With HSE06+D3, we obtain for perovskite TiYO₃ a net moment of 0.20 μB/atom. When it is measured, the saturation moment per atom is 0.16 μB (orthorhombic GdFeO3-type perovskite, single crystal, magnetometry).